formula	symmetry	case	method	cell volume per atom [Å³ per atom]	experiment
α-quartz SiO2	P3221	-2% biaxial strain in the (0001) plane	GGA-PBE	12.5	unstrained SiO2 (P3121): volume = 12.58 Å³/atom (diffraction)
KInOSe	#25	+2.4% uniaxial strain along [100]	MACE-MPA-0 (machine-learned potential)	26.7	-
ordered AlSe0.25S0.75	#156	-	PBE+D3(BJ)	22.2	-
4H-SiC	-	-1.6% biaxial strain in the (0001) plane	GGA-PBE	10.2	unstrained SiC (R3m): volume = 10.35 Å³/atom (diffraction)